Crystal	Space group	Case	Method	Remark	Result	experimental value
Ca₂Pd₃Sb	P6₃/mmc, No. 194	Sb-site Sn, 1 in 6	SOGGA	doubtful: it includes the strain energy of another functional's geometry	substitution energy 0.2 eV	-
Rb₂AgAsS₄	P1̄, No. 2	neutral Rb vacancy (8-fold site), 32-atom cell, from the pure elements	GGA-PBEsol	-	formation energy 3.3 eV	-
Hf4NbC2N3	Cm	(010) surface, 9.0 Å film	GGA-PBEsol	-	surface energy 1.8 J/m²	-
Ca₂PtAu	Amm2, No. 38	Ca-site Zr (next to 4 Au and 3 Pt), 1 in 12	HSE06 hybrid DFT	-	density of states within about 0.4 eV of the Fermi level 0.358 states/eV per atom	-
rhombohedral barium bismuth oxide	-	-	r2SCAN meta-GGA	-	volume 17 Å³ per atom	volume 16.52 Å³/atom (diffraction)
ZnWO4	P2/c	Ni substituting for Zn, 1 in 4	HSEsol	-	calculated widest gap near the Fermi level 4.306 eV; calculated gap between filled and empty levels 4.306 eV; net spin moment of the cell 2 μB; largest spin moment on one atom 1.754 μB	-
Sc₂Pt₉Ni	P4/mmm, No. 123	Sc-site Ta, 1 in 4	vdW-DF2	-	density of states within about 0.4 eV of the Fermi level 0.928 states/eV per atom; spin polarisation near the Fermi level -9.98 %	-
Nb₅VW₄	P4/mmm, No. 123	(101) surface plane, 9.4 Å film	r2SCAN+rVV10	-	work function 3.9 eV	-
InBi₄Te₇	P3̄m1, No. 164	-	HSE06+D3(BJ)	-	elastic constant C33 62.11 GPa; elastic constant C44 38.44 GPa; Poisson's ratio (Hill average) 0.299	-
B2 NiAl	Pm-3m	Pt substituting for Al, 1 in 16	r2SCAN meta-GGA	-	lattice constant a 2.870 Å; mean distance from the doped site to its 8 nearest neighbours 2.579 Å; change in volume per atom 0.743 %	-
YScAsTe	R3m, No. 160	(112̄0) surface plane, 6.0 Å film	HSEsol	-	calculated band gap 0.0 eV	-
MnAgAl₂	P4/mmm, No. 123	(110) surface plane, 5.9 Å film	HSE06 hybrid DFT	-	largest spin moment on one atom 4.046 μB	-
LaPS	Pnma, No. 62	P-site Sb, 1 in 8	GAM	doubtful: it includes the strain energy of another functional's geometry	substitution energy 0.6 eV	-
Na2CdSnCl6	R3	neutral Na vacancy (site 2 of 2), 40-atom cell, from the pure elements	r2SCAN+rVV10	-	formation energy 4.0 eV	-
Ca₆ZrSe₈	Fm3̄m, No. 225	neutral native Ca interstitial, 30-atom cell, from the pure elements	r2SCAN+D3(BJ)	doubtful: it includes the strain energy of another functional's geometry	formation energy -2.0 eV	-
aluminium monoxycarbide	I4̄2d, No. 122	(110) surface plane, 9.4 Å film	HSEsol	-	calculated smallest direct gap 2.434 eV	-
Zr2V3Al	R-3m	Mo substituting for Zr, 25% Mo	vdW-DF-cx	-	density of states within about 0.4 eV of the Fermi level 1.295 states/eV per atom	-
P4N3Cl11	R3	-	HSE06 hybrid DFT	-	lattice constant a 10.94 Å	-
SnS2	I41/amd	-	HSE06 hybrid DFT	-	calculated widest gap near the Fermi level 2.013 eV; calculated gap between filled and empty levels 2.013 eV	SnS2 (P-3m1): band gap 2.1 eV (n-type)
Ta₆NbN₇	Pm, No. 6	Ta-site Ti (site 2 of 3), 1 in 12	r2SCAN+rVV10+SOC	doubtful: it includes the strain energy of another functional's geometry	substitution energy -0.5 eV	-
CsAgBr₂	P4/nmm, No. 129	(100) surface plane, 10.4 Å film	r2SCAN+rVV10	-	calculated band gap 2.7 eV	-
ordered PbS₀.₁₂₅Te₀.₈₇₅	P1̄, No. 2	neutral Te vacancy (site 4 of 4), 32-atom cell, from the pure elements	r2SCAN+SOC	doubtful: it includes the strain energy of another functional's geometry	formation energy 1.9 eV	-
Cd5Sn3Se8	R-3m	neutral Sn-on-Cd antisite (site 2 of 3), 32-atom cell, from the pure elements	GGA-PBEsol	-	formation energy 0.2 eV	-
Sr₂CuO₂ClBr	I4mm, No. 107	-	GGA-PBEsol	-	density of states within about 0.4 eV of the Fermi level 0.136 states/eV per atom	-